{"formula": "SrPbHfZrO₆", "sg": "R3m, #160", "xc": "DFT-PBE", "volume per atom [Å³ per atom]": 14.6}
{"formula": "W2GeSi3", "sg": "Cm", "case": "-1.2% biaxial strain in the (001) plane", "xc": "MACE-MPA-0 (machine-learned potential)", "volume per atom [Å³ per atom]": 13.7}
{"formula": "cubic Heusler Mn₃Ge", "sg": "Fm3̄m, #225", "xc": "AM05", "remark": "doubtful", "volume per atom [Å³ per atom]": 11.4}
{"formula": "strontium cadmium oxide SrCd₃O₄", "sg": "R3̄m, #166", "xc": "DFT-PBEsol", "volume per atom [Å³ per atom]": 13.9}
{"formula": "Li₃Ag₃PAs", "sg": "P3m1, #156", "xc": "DFT-PBEsol", "volume per atom [Å³ per atom]": 16.3}
{"formula": "Co₅Ge₂Si₃", "sg": "P4/mmm, #123", "case": "at a pressure of 8 GPa", "xc": "PET-OMat-S (machine-learned potential)", "volume per atom [Å³ per atom]": 11.0}
{"formula": "TaRh2CuAl8", "sg": "Cmmm", "xc": "DFT-PBE", "volume per atom [Å³ per atom]": 18.1}
{"formula": "chalcopyrite CuGaSe₂", "case": "at a pressure of 4 GPa", "xc": "PET-OMat-S (machine-learned potential)", "volume per atom [Å³ per atom]": 21.4, "observed": "CuGaSe2 (I-42d) at ambient pressure: volume 21.76 Å³/atom (293 K, diffraction)"}
{"formula": "α-quartz SiO₂", "sg": "P3₂21, #154", "xc": "DFT-PBEsol", "volume per atom [Å³ per atom]": 12.8, "observed": "volume 13.03 Å³/atom (diffraction)"}
{"formula": "magnesium tin oxide MgSnO₂", "sg": "P4mm, #99", "xc": "rev-vdW-DF2", "volume per atom [Å³ per atom]": 17.6}
{"formula": "WMo3Se8", "sg": "Pm", "xc": "PBE+D3(BJ)", "volume per atom [Å³ per atom]": 20.1}
{"formula": "barium zirconium titanium oxide Ba₂ZrTiO₆", "sg": "P4/mmm, #123", "case": "uniaxial [001] strain of -2%", "xc": "DFT-PBEsol", "volume per atom [Å³ per atom]": 13.4}
{"formula": "niobium chromium nitride NbCrN₂", "sg": "P4/mmm, #123", "xc": "DFT-PBEsol", "volume per atom [Å³ per atom]": 9.7}
{"formula": "intermetallic Pt₆HgSn", "sg": "R3̄m, #166", "xc": "DFT-PBEsol", "volume per atom [Å³ per atom]": 16.3}
{"formula": "Si2GeSn", "sg": "P3m1", "case": "+2.25% uniaxial strain along [11-20]", "xc": "PET-OMAD-S (machine-learned potential)", "volume per atom [Å³ per atom]": 24.2}
{"formula": "intermetallic LiRh₃", "sg": "Imm2, #44", "xc": "PET-MAD-S 1.6 (machine-learned potential)", "volume per atom [Å³ per atom]": 13.2}
{"formula": "intermetallic InBi", "sg": "Pmmn, #59", "case": "-2% (001) biaxial strain", "xc": "PET-OMAD-S (machine-learned potential)", "volume per atom [Å³ per atom]": 28.2, "observed": "unstrained InBi (P4/nmm): volume 29.88 Å³/atom (diffraction)"}
{"formula": "Ti₂V₂Si₃Ge", "sg": "Pmm2, #25", "case": "uniaxial [001] strain of -1.5%", "xc": "PET-MAD-S 1.6 (machine-learned potential)", "volume per atom [Å³ per atom]": 14.2}
{"formula": "orthorhombic InS", "sg": "Pnnm, #58", "case": "relaxed from the Pnnm structure", "xc": "DFT-PBEsol", "volume per atom [Å³ per atom]": 22.9, "observed": "volume 23.29 Å³/atom (diffraction)"}
{"formula": "Ti₂HfCN₂", "sg": "Immm, #71", "case": "-1.6% (100) biaxial strain", "xc": "PET-OMat-S (machine-learned potential)", "volume per atom [Å³ per atom]": 10.4}
{"formula": "intermetallic PtAgCuAl", "sg": "Pmmm, #47", "case": "uniaxial [001] strain of +3.6%", "xc": "EAM (force field)", "remark": "doubtful: it relaxed to a cell whose proportions differ from the given one's by over 8%", "volume per atom [Å³ per atom]": 14.7}
{"formula": "KLaHf2O6", "sg": "Amm2", "case": "at 2 GPa", "xc": "SevenNet-l3i5 (machine-learned potential)", "volume per atom [Å³ per atom]": 13.9}
{"formula": "Cu2ZnSnS4", "sg": "I-42m", "case": "+1.6% biaxial strain in the (001) plane", "xc": "DFT-PBE", "volume per atom [Å³ per atom]": 20.7, "observed": "unstrained Cu2ZnSnS4 (I-4): volume 20.02 Å³/atom (293 K, diffraction)"}
{"formula": "zinc-blende SiGe", "case": "+1.6% (110) biaxial strain", "xc": "DFT-PBE", "volume per atom [Å³ per atom]": 22.6}